With r2SCAN+D3, we obtain for spinel CdCr2Se4 (Fd-3m) (remark: D3 may have made this false) a volume of 22.1 Å³/atom. Experiment gives it a volume of 22.07 Å³/atom (diffraction).